MgZn3O4 (P3m1, No. 156) (-0.5% biaxial strain in the (0001) plane) was studied in r2SCAN, where its volume equals 11.8 Å³ per atom.

LiBiCr4O8 (I-4m2, No. 119) was studied in PBEsol, where its mean electron effective mass equals 0.86 electron masses.

TiSiC2 (P6_3mc, No. 186) (-1.5% uniaxial strain along [1-100]) was studied in PBE, where its lowest optical phonon at the zone centre (negative if imaginary) equals 95.42 cm⁻¹.

CaMoO3 (Cmcm, No. 63) (-1.5% biaxial strain in the (001) plane) was studied in PBE, where its calculated band gap equals 0.00 eV.

Within PET-MAD-S 1.6+D3(BJ) (machine-learned potential), C3Si3N8 (R-3m, No. 166) (remark: without LO-TO splitting) is found to have a highest zone-center phonon frequency of 1017 cm⁻¹.

Pt4Co2Ge3 (Amm2, No. 38) was studied in PET-OMat-S (machine-learned potential), where its volume equals 14.6 Å³ per atom.

Within LDA, SnGe2Sb2Te6 (R3m, No. 160) is found to have a density of states within about 0.4 eV of the Fermi level of 0.214 states/eV per atom.

Within PBE, BaFeF4 (Cmc21) (spins alternating (001) planes) is found to have a largest spin moment on one atom of 3.529 μB and an energy relative to the ferromagnetic start of -11.29 meV per Fe atom. As measured, BaFeF4 (Cmc21) has an ordered moment of 4.1 μB (for Fe, 4.2 K).

Within GLLB-SC, MgHgZnS3 (P3m1, No. 156) is found to have a mean electron effective mass of 0.19 electron masses.

AgCuAl (Imm2, No. 44) was studied in PBE, where its volume equals 14.8 Å³ per atom.

Within PBE, GaAlO3 (R3c, No. 161) is found to have a volume of 9.4 Å³ per atom.

Within optB88-vdW, ReB4 (Immm, No. 71) (+1.5% biaxial strain in the (010) plane) is found to have a calculated band gap of 0.00 eV.

Within PBEsol, Mg2SnSiO6 (Cc, No. 9) (on the lattice of Mg2GeSiO6) (remark: doubtful) is found to have a hole mass (harmonic mean over directions) of 2.463 m_e.

Within PBEsol, cubic double perovskite Sr2CdWO6 (Fm-3m, No. 225) (remark: doubtful) is found to have a hole mass (harmonic mean over directions) of 0.613 m_e.

Ga2CS (P3m1) was studied in PBE+D3(BJ), where its volume equals 16.2 Å³ per atom.

Within MACE-MPA-0 (machine-learned potential), Sc2Ga2AlN5 (R3m, No. 160) is found to have a shear modulus (Hill average) of 105.1 GPa, a Young's modulus (Hill average) of 271.1 GPa, an elastic constant C11 of 413.1 GPa, an elastic constant C12 of 151.1 GPa, an elastic constant C13 of 95.78 GPa and an elastic constant C33 of 423.3 GPa.

Within r2SCAN, tetragonal AgInS2 is found to have a lowest optical phonon at the zone centre (negative if imaginary) of 31.71 cm⁻¹.

NaCl-type LiH (-3% biaxial strain in the (111) plane) was studied in HSE06@PBE, where its calculated band gap equals 3.93 eV.

Within PET-MAD-S 1.6 (machine-learned potential), B2S2Te (I4_1md, No. 109) is found to have an elastic constant C44 of 64.78 GPa, a Poisson's ratio (Hill average) of 0.154, a longitudinal speed of sound in a polycrystal of 6.175 km/s, a transverse speed of sound in a polycrystal of 3.947 km/s and an elastic Debye temperature of 502.1 K.

Cs2LiVO4 (Cmc2_1, No. 36) was studied in r2SCAN, where its calculated band gap equals 4.49 eV. When Cs2LiVO4 (Cmc21) is measured, the band gap is 3.7 eV (orthorhombic Cmc21, powder, UV-vis-NIR diffuse reflectance).

Within r2SCAN, Co2PdNi2 (R-3m) (at 20 GPa) is found to have a net magnetic moment of 1.07 μB per atom.

Li2Ga5 (P4/mbm, No. 127) was studied in PBEsol, where its formation energy equals -0.18 eV per atom.

CdCoV2O7 (Ima2, No. 46) was studied in r2SCAN, where its net magnetic moment equals 0.00 μB per atom.

Within PBE, Sr2PbTi3O9 (P4/mmm, No. 123) (-0.5% biaxial strain in the (001) plane) (remark: doubtful) is found to have a hole mass (harmonic mean over directions) of 1.467 m_e.